DFT results

SOGGA11 predicts that PbGeSi3 (C2/m, monoclinic) (at the lattice parameters of SnGeSi3) has a calculated band-gap energy of 0.0 eV.

GW (G0W0 from r2SCAN) predicts that GeSiCSn (I212121, orthorhombic) (+1% uniaxial deformation along [010]) has a calculated band-gap energy of 0.9 eV.

HSE06+D3(BJ) predicts that TiReS3Se (R3m, rhombohedral) has a calculated band-gap energy of 0.0 eV.

r²SCAN gives ZrTiIr4Cu2 (P4/mmm, tetragonal) (at 6 GPa) a calculated band-gap energy of 0.0 eV.

HSE06 gives In3AlP2Sb2 (Fmm2, orthorhombic) a calculated band-gap energy of 0.7 eV.

HSE06 predicts that BaBi2Al2O7 (R32, rhombohedral) (-2% uniaxial deformation along [0001]) has a calculated band-gap energy of 4.6 eV.

When CaNbNO2 (alloy, Pnma) is measured, the band gap is 2.0 eV. HSE06 gives CaNbNO2 (I4/mcm, tetragonal) a calculated band-gap energy of 1.7 eV.

LDA predicts that Ge3As2Sb (C2/m, monoclinic) (biaxial ε∥ = -1.5%, (001) plane) has a calculated band-gap energy of 0.0 eV.

HSE06 gives Cu2CdGeTe4 (I-4, tetragonal) a calculated band-gap energy of 0.5 eV.

PBEsol gives ZrTi5N8 (Cmmm) (on the lattice of ZrTi5O8) a calculated band-gap energy of 0.0 eV.

DD-r2SCANH predicts that KPb2F5 (I4/mmm, tetragonal) has a calculated band-gap energy of 6.6 eV.

r²SCAN gives Zr2Nb3Cr (R-3m, rhombohedral) a calculated band-gap energy of 0.0 eV.